Computed values

Formula  Space group  System  Method  Remark  Result  experiment
RuMo2Si6  P-3m1  -  PBEsol  -  formation enthalpy -0.16 eV per atom  -
hexagonal WPb₂  P6₂22  cell parameters taken from WSn₂  MACE-MPA-0 (machine-learned potential)  without LO-TO splitting  highest phonon wavenumber at q = 0 (without LO–TO splitting) 171 cm-1  -
Pb2ScTaO6  Amm2  -  HSEsol  -  calculated direct gap E_g,dir 3.812 eV  -
LuFe2O4  C2/m  +2% biaxial strain in the (001) plane, other dimensions held  PBE  -  net magnetization 0.00 μB per atom  unstrained LuFe2O4 (charge-ordered layered rhombohedral-derived, R-3m): saturation moment per atom = 0.4143 μB (magnetisation)
trigonal CrFeAs₂  P3̄m1  ε_biax = +1.5% in the (0001) plane  MACE-MPA-0 (machine-learned potential)  doubtful: it relaxed to a cell whose proportions differ from the given one's by over 8%  strain energy per atom 1.022 meV/atom; mean in-plane stress σ_∥ (positive = tensile) 0.683 GPa  -
cubic ordered Ga₀.₇₅Al₀.₂₅N  P4̄3m  ε_[111] = +1%, uniaxial  WC  -  calculated direct gap E_g,dir 1.982 eV  Ga0.75Al0.25N (alloy, P63mc): band gap = 3.95 eV (film, 106 nm, 300 K, spectroscopic ellipsometry)
hexagonal ordered InSe₀.₅S₀.₅  P6̄m2  -  LDA  doubtful: the gap is so narrow that the bands may be inverted  electron effective mass m* 0.06 mₑ  -
orthorhombic Au₂SnPSb  Amm2  -  PBEsol  -  N(E) within ~0.2 eV of E_F 0.315 states/eV per atom  -
ThAu2  P6/mmm  at 3 GPa  SevenNet-0 (machine-learned potential)  -  cell volume per atom 22.2 Å³ per atom  ThAu2 (P6/mmm) at ambient pressure: volume = 22.06 Å³/atom (diffraction)
monoclinic HgBe₅Te₆  Cm  -  SCAN  -  directionally averaged hole effective mass (harmonic mean) 0.281 mₑ  -
bromargyrite (silver bromide)  -  ε_biax = +0.5% in the (111) plane  GFN1-xTB (tight binding)  -  electron effective mass m* 0.61 mₑ  unstrained AgBr (Fm-3m): electron mass = 0.215 m_e
orthorhombic FeB₂ (iron diboride)  Pnma  ε_biax = -1% in the (010) plane  PET-OMat-S+D3(BJ) (machine-learned potential)  -  strain energy per atom 2.990 meV/atom; mean in-plane stress σ_∥ (positive = tensile) -6.916 GPa  -
hexagonal BN (boron nitride)  P6̄m2  +3% equibiaxial strain in (0001), other strain components zero  PBE  -  calculated energy gap 4.13 eV  unstrained BN (P-6m2): optical gap = 6.04 eV (deep-UV cryogenic micro-photoluminescence of the exciton)
trigonal SnSi₅  P3m1  -  GW (G₀W₀@PBE)  -  calculated direct gap E_g,dir 0.978 eV  -
orthorhombic SrCo₂O₃  Cmmm  spin polarization neglected  PW91+U  -  N(E) within ~0.4 eV of E_F 0.378 states/eV per atom  -
trigonal Cu₂SnF₆  P3̄1m  -  PBE+D3  -  largest local spin magnetic moment μ_spin 0.133 Bohr magnetons  -
PbI2  -  sheet  PBE  -  calculated energy gap 2.54 eV  -
WO3  Pm-3m  +2.4% uniaxial strain along [111], other dimensions held  MACE-MPA-0 (machine-learned potential)  -  minimum optical phonon frequency ω_min at the Γ point (imaginary modes negative) -164.1 cm-1  -
tetragonal LiBeP  P4/nmm  -  PBE  -  cell volume per atom 13.0 Å³ per atom  volume = 13.15 Å³/atom (diffraction)
CaGe2O5  P-1  +3% uniaxial strain along [010]  revPBE+D3(BJ)  -  electron effective mass m* 0.34 mₑ  -
tetragonal MgZrOs₂C₄  P4mm  ε_biax = +2% in the (110) plane  LAK  -  N(E) within ~0.2 eV of E_F 0.461 states/eV per atom  -
monoclinic AlInGa₄N₆  Cm  +1.5% [100]/[010] shear strain  SevenNet-l3i5 (machine-learned potential)  -  strain energy per atom 0.718 meV/atom; τ 1.260 GPa  -
TiV4Si3  I4/mcm  -2.4% biaxial strain in the (001) plane  r2SCAN  -  strain energy per atom 21.93 meV/atom; mean in-plane stress σ_∥ (positive = tensile) -10.88 GPa  -
tetragonal Pb₃SnSTe₃  P4/mmm  -  PBEsol  -  formation enthalpy -0.36 eV per atom  -
AuBe5-type HfNi₅  -  ε_[110] = -3%, uniaxial  PBE  -  density 10.66 g cm⁻³; mean distance to the closest neighbouring atom 2.445 Å; shortest Ni–neighbor distance in the first coordination shell 2.273 Å; d_max from Ni to its first coordination shell 2.914 Å; mean transverse strain ε_trans 0.917 %  -
monoclinic ZrTiN₂O  Cm  under 10 GPa  CHGNet 0.3.0 (machine-learned potential)  -  cell volume per atom 10.8 Å³ per atom  -
4H-SiC  P63mc  at 5 GPa  Tersoff (force field)  without LO-TO splitting  highest phonon wavenumber at q = 0 (without LO–TO splitting) 1000 cm-1  SiC (3-layer polytype, F-43m) at ambient pressure: highest zone-centre phonon = 795 cm⁻¹ (Raman)
monoclinic ZrW₂Mo  P2/m  -  RPBE  -  N(E) within ~0.2 eV of E_F 0.816 states/eV per atom; mean Fermi speed 4.761 10⁵ m/s; isotropic shear modulus μ (Hill approximation) 75.91 GPa; aggregate Young's modulus Y (VRH) 203.8 GPa; ν_VRH 0.342; longitudinal acoustic velocity (polycrystalline average) 4.900 km/s  -
trigonal ordered Mg₀.₂₅Cd₀.₇₅S₀.₅Se₀.₅  P3m1  -  SCAN  doubtful: it includes the strain energy of another functional's geometry  formation enthalpy -0.93 eV per atom  -
tetragonal Pb₂ZrSnO₆  P4/mmm  -  PBE  without LO-TO splitting  highest phonon wavenumber at q = 0 (without LO–TO splitting) 705 cm-1  -
tetragonal Ba₂TiSnO₆  P4mm  ε_biax = +1% in the (001) plane  PBE  -  cell volume per atom 14.1 Å³ per atom  -
orthorhombic Si₂CSn  Pmm2  under 9 GPa  PBE  -  N(E) within ~0.2 eV of E_F 0.241 states/eV per atom; mean Fermi speed 8.626 10⁵ m/s  -